DFT results

r2SCAN run on CuNb₂Ti (P4mm) finished: cell parameter a = 3.290 Å, c = 5.981 Å, ρ = 7.625 g cm⁻³, mean nearest-neighbor separation = 2.754 Å
r2SCAN run on NiVSi (Pnma) finished: cell parameter a = 5.975 Å, lattice parameter b = 3.492 Å, c = 6.886 Å, ρ = 6.367 g cm⁻³, mean nearest-neighbor separation = 2.330 Å, shortest bond length from V to its first coordination sphere = 2.505 Å; vs observed: a = 5.956 Å (powder, Guinier X-ray diffraction, on the paper's own axes)